With GGA-PBEsol, we obtain for ordered GaSe0.5S0.5 (P2/m, No. 10) a volume of 21.2 Å³ per atom.
With GGA-PBEsol, we obtain for U2N2Se (P-3m1, No. 164) a volume of 16.6 Å³ per atom.
With r²SCAN, we obtain for Li7Mg5Ni4Ag2 (Cm, No. 8) (+1% (001) biaxial strain) a volume of 15.3 Å³ per atom.
With PET-OMat-S (machine-learned potential), we obtain for MgPdAu6 (I4/mmm) (-1.6% biaxial strain in the (001) plane) a volume of 17.3 Å³ per atom.
With r²SCAN+D3(BJ), we obtain for C5H7N11O6 (P-1, No. 2) (at 1 GPa) a volume of 9.2 Å³ per atom. Experiment gives C5H7N11O6 (P-1) at ambient pressure a volume of 9.97 Å³/atom (150 K, diffraction).
With GGA-PBEsol, we obtain for FeNi2Sb (Fm-3m) (remark: not the ground state) a volume of 13.0 Å³ per atom.
With r²SCAN+rVV10, we obtain for Ag3SeO3F3 (R3, No. 146) a volume of 14.0 Å³ per atom.
Calculations on ZrNi2Sb (Fm-3m) with LDA yield a volume of 14.8 Å³ per atom.
Calculations on Cd3BeS4 (R-3m, No. 166) with GGA-PBEsol yield a volume of 17.8 Å³ per atom.
Calculations on RhCo3 (P-6m2) (-1% uniaxial strain along [0001]) with CHGNet 0.3.0 (machine-learned potential) yield a volume of 11.9 Å³ per atom.
Calculations on Y3Fe2Au (P4/mmm, No. 123) with GGA-PBEsol (remark: doubtful: the cell's symmetry or starting geometry may have kept it from a lower structure) yield a volume of 20.4 Å³ per atom.
Calculations on BaSb (P6_3/mmc, No. 194) with PET-MAD-S 1.6 (machine-learned potential) yield a volume of 43.5 Å³ per atom.